ordered Sc0.6In0.4N in I4/mmm, (001) plane strained biaxially by +1.5%; RPBE; atomic volume 12.7 Å^3/atom
Ag1 Al1 Cu1 in Pmmm; PET-OMat-S (machine-learned potential); atomic volume 18.3 Å^3/atom
greenockite (CdS); PET-MAD-S 1.6 (machine-learned potential); atomic volume 25.4 Å^3/atom [experimental value: volume = 25.12 Å³/atom (diffraction)]
ordered W0.5Mo0.5Te2 in P-6m2; rev-vdW-DF2; atomic volume 25.4 Å^3/atom
beta-SrCN2; optB88-vdW; atomic volume 17.4 Å^3/atom [experimental value: volume = 17.12 Å³/atom (293 K, diffraction)]
HfTi3Si4 in Pm, Pm order with 30% unlike pairs; PET-OMat-S (machine-learned potential); atomic volume 15.5 Å^3/atom
Co1 Pd2 Pt1 Si4 in Pm, under uniaxial strain of -1% in the [010] direction; MACE-MPA-0 (machine-learned potential); atomic volume 14.1 Å^3/atom
Bi1 O3 Sc1 in P4mm; CHGNet 0.3.0 (machine-learned potential); atomic volume 14.9 Å^3/atom [experimental value: Bi1 O3 Sc1 (C2): volume = 13.73 Å³/atom (diffraction)]